Calculated properties

At the CHGNet 0.3.0 (machine-learned potential) level, Ba1 O3 Pd1 (space group C2/m) shows a volume per atom of 15.6 A^3/atom.
According to GGA-PBEsol, Cd1 Sc6 Si1 Zn4 (space group Cmmm) has a volume per atom of 18.3 A^3/atom.
According to HSE, Ca1 Cs2 H4 (space group I4/mmm) has a volume per atom of 23.6 A^3/atom.
According to GGA-PBEsol, Cu1 Pt2 Sc4 Zn1 (space group C2/m) has a volume per atom of 17.2 A^3/atom.
At the GGA-PBEsol level, SrO2 (space group C2/c) shows a volume per atom of 14.7 A^3/atom. In the lab, SrO2 (I4/mmm) shows a volume of 13.76 Å³/atom (diffraction).
According to GGA-PBEsol, Ag4 Sn1 (space group I4/m) has a volume per atom of 17.8 A^3/atom.
At the vdW-DF3-opt1 level, Pt1 Sr3 (space group P6₃22) shows a volume per atom of 40.2 A^3/atom.
According to GGA-PBEsol, Co4 Fe2 Pd1 Pt5 (space group Cm) has a volume per atom of 13.2 A^3/atom.
According to vdW-DF3-opt2, MoOI4 (space group I4/m) has a volume per atom of 30.1 A^3/atom.
At the MACE-MPA-0 (machine-learned potential) level, La1 Ni7 Y1 (space group R3m) shows a volume per atom of 14.7 A^3/atom.
According to GGA-PBEsol, Cu4GaTe5 (space group R3m) has a volume per atom of 25.2 A^3/atom.
According to SevenNet-l3i5 (machine-learned potential), Sb1 Te2 Tl1 (space group C2/m) has a volume per atom of 34.8 A^3/atom. In experiments on Sb1 Te2 Tl1 (R-3m), the volume is 32.93 Å³/atom (diffraction).
According to r²SCAN, VO2 (space group P-1) has a volume per atom of 11.7 A^3/atom. In the lab, VO2 (P21/c) shows a volume of 9.84 Å³/atom (diffraction).
At the r²SCAN level, Zr2CuAu3 (space group P4mm) shows a volume per atom of 18.0 A^3/atom.
According to BEEF-vdW, Bi3 Pu4 Sb1 (space group Pm3̄m) has a volume per atom of 33.8 A^3/atom.
At the GGA-PBEsol level, CoNiCu2 (space group R3m) shows a volume per atom of 10.8 A^3/atom.